First-principles data

Calculations on A15 Nb3Rh with r²SCAN yield a lattice constant a of 5.148 angstrom, a crystal density of 9.291 g/cm3, an average nearest-neighbor distance of 2.650 angstrom, a d_min(Rh–first shell) of 2.878 angstrom and a maximum first-shell Rh–neighbour separation r_max of 2.878 angstrom. Experiment gives it a = 5.115 Å (A15). With r²SCAN, we obtain for Ga3AlAsSb3 in No. 156 a lattice constant a of 4.253 angstrom, a unit-cell parameter c of 14.04 angstrom, a crystal density of 5.107 g/cm3 and an average nearest-neighbor distance of 2.583 angstrom. Calculations on ZnSnP2 in P-4m2 with r²SCAN yield a lattice constant a of 4.003 angstrom, a unit-cell parameter c of 5.635 angstrom, a crystal density of 4.524 g/cm3 and an average nearest-neighbor distance of 2.413 angstrom. When ZnSnP2 (chalcopyrite, I-42d) is measured, the density is 4.527 g/cm³ (X-ray). With r²SCAN, we obtain for RbAu5 in No. 191 a lattice constant a of 5.845 angstrom, a unit-cell parameter c of 4.461 angstrom, a crystal density of 13.47 g/cm3 and an average nearest-neighbor distance of 2.893 angstrom. Experimentally, it has a = 5.762, c = 4.442 Å (diffraction). Calculations on MgPt5P in P4/mmm with r²SCAN yield a lattice constant a of 3.908 angstrom, a unit-cell parameter c of 6.963 angstrom, a crystal density of 16.09 g/cm3 and an average nearest-neighbor distance of 2.527 angstrom. With r²SCAN, we obtain for L12 Ni3Fe in Pm-3m a lattice constant a of 3.514 angstrom, a crystal density of 8.876 g/cm3, an average nearest-neighbor distance of 2.485 angstrom and a mean interatomic distance between nickel and its 12 nearest neighbouring atoms of 2.485 angstrom. Experimentally, Ni3Fe (Pm-3m) has a = 3.545 Å (diffraction). Calculations on ScBiS2 in C2/c (-1.6% uniaxial strain along [010]) with GGA-PBEsol yield a lattice constant a of 16.87 angstrom, a b lattice parameter of 3.578 angstrom, a unit-cell parameter c of 6.339 angstrom, a crystal density of 5.568 g/cm3, an average nearest-neighbor distance of 2.582 angstrom and a d_min(Bi–first shell) of 2.756 angstrom. Calculations on CaLa2Zn in No. 123 with GGA-PBEsol yield a lattice constant a of 3.810 angstrom, a unit-cell parameter c of 8.669 angstrom, a crystal density of 5.056 g/cm3, an average nearest-neighbor distance of 3.320 angstrom and a mean interatomic distance between lanthanum and its 5 nearest neighbouring atoms of 3.184 angstrom. Calculations on TiIr7 in No. 225 with r²SCAN yield a lattice constant a of 7.693 angstrom, a crystal density of 20.33 g/cm3 and an average nearest-neighbor distance of 2.720 angstrom. With r²SCAN, we obtain for GaAl2N3 in No. 71 (-1.6% [010] uniaxial strain) a lattice constant a of 2.915 angstrom, a b lattice parameter of 4.036 angstrom, a unit-cell parameter c of 8.750 angstrom, a crystal density of 5.347 g/cm3, an average nearest-neighbor distance of 2.018 angstrom and a d_min(Al–first shell) of 2.018 angstrom. Calculations on Ir2CuZn in No. 99 with GGA-PBEsol yield a lattice constant a of 2.708 angstrom, a unit-cell parameter c of 7.238 angstrom, a crystal density of 16.06 g/cm3 and an average nearest-neighbor distance of 2.608 angstrom. With r²SCAN, we obtain for Al3N2P in No. 44 (ε_biax = +1.6% in the (001) plane) a lattice constant a of 3.376 angstrom, a b lattice parameter of 10.24 angstrom, a unit-cell parameter c of 4.595 angstrom, a crystal density of 2.925 g/cm3, an average nearest-neighbor distance of 1.977 angstrom and a d_min(Al–first shell) of 1.908 angstrom. Calculations on Co4GaAlSn2 in No. 47 with GGA-PBEsol yield a lattice constant a of 3.014 angstrom, a b lattice parameter of 4.180 angstrom, a unit-cell parameter c of 8.362 angstrom, a crystal density of 8.982 g/cm3 and an average nearest-neighbor distance of 2.570 angstrom. Calculations on Sn3SiGe4 in Cm (-1.5% uniaxial strain along [001]) with r²SCAN yield a lattice constant a of 14.17 angstrom, a b lattice parameter of 4.243 angstrom, a unit-cell parameter c of 7.237 angstrom, a crystal density of 5.230 g/cm3, an average nearest-neighbor distance of 2.524 angstrom and a d_min(Ge–first shell) of 2.472 angstrom. Calculations on CrMnAl in No. 107 with r²SCAN yield a lattice constant a of 2.843 angstrom, a unit-cell parameter c of 8.739 angstrom, a crystal density of 6.296 g/cm3 and an average nearest-neighbor distance of 2.408 angstrom. Calculations on InGa4Sb5 in No. 160 (ε_biax = +1.2% in the (0001) plane) with r²SCAN yield a lattice constant a of 4.449 angstrom, a unit-cell parameter c of 53.64 angstrom, a crystal density of 5.432 g/cm3, an average nearest-neighbor distance of 2.675 angstrom, a d_min(Ga–first shell) of 2.652 angstrom and a maximum first-shell Ga–neighbour separation r_max of 2.703 angstrom. With r²SCAN, we obtain for Ba2SrCaS4 in Cmmm a lattice constant a of 8.750 angstrom, a b lattice parameter of 12.36 angstrom, a unit-cell parameter c of 4.376 angstrom, a crystal density of 3.723 g/cm3 and an average nearest-neighbor distance of 3.062 angstrom. Calculations on Ru2NiAl2 in I4mm with r²SCAN yield a lattice constant a of 2.955 angstrom, a unit-cell parameter c of 14.64 angstrom, a crystal density of 8.175 g/cm3, an average nearest-neighbor distance of 2.534 angstrom and a mean interatomic distance between nickel and its 14 nearest neighbouring atoms of 2.710 angstrom. Calculations on In4SnPb3 in No. 21 with GGA-PBEsol (remark: doubtful: the k-mesh, or the interpolation on it, may be too coarse) yield a lattice constant a of 6.896 angstrom, a b lattice parameter of 9.235 angstrom and a unit-cell parameter c of 6.926 angstrom. Calculations on cubic rhenium(VI) oxide with GGA-PBEsol yield a lattice constant a of 3.746 angstrom, a crystal density of 7.398 g/cm3, an average nearest-neighbor distance of 1.873 angstrom, a d_min(Re–first shell) of 1.873 angstrom and a maximum first-shell Re–neighbour separation r_max of 1.873 angstrom. Experiment gives it a = 3.734 Å (simple cubic) and a density of 7.43 g/cm³. With r²SCAN, we obtain for Rb2NaCaF6 in No. 225 (at a pressure of 6 GPa) a lattice constant a of 8.505 angstrom, a crystal density of 3.757 g/cm3, an average nearest-neighbor distance of 2.288 angstrom, a d_min(Na–first shell) of 2.103 angstrom, a maximum first-shell Na–neighbour separation r_max of 2.103 angstrom and a change in cell volume of -11.20 %. With r²SCAN, we obtain for TiCo2Al3 in No. 123 a lattice constant a of 2.810 angstrom, a unit-cell parameter c of 9.741 angstrom, a crystal density of 5.327 g/cm3 and an average nearest-neighbor distance of 2.509 angstrom. With r²SCAN, we obtain for Rb2ThPbS4 in No. 10 a lattice constant a of 7.444 angstrom, a b lattice parameter of 4.275 angstrom, a unit-cell parameter c of 8.004 angstrom, a crystal density of 5.051 g/cm3, an average nearest-neighbor distance of 2.963 angstrom and an interaxial angle β in the conventional cell of 107.6 degrees. With r²SCAN, we obtain for hexagonal zinc telluride in No. 186 a lattice constant a of 4.313 angstrom, a unit-cell parameter c of 7.097 angstrom, a crystal density of 5.606 g/cm3 and an average nearest-neighbor distance of 2.647 angstrom. Experimentally, it has a = 4.31, c = 7.09 Å (wurtzite, 298 K). Experimentally, ZnTe (zincblende, F-43m) has a density of 5.7 g/cm³.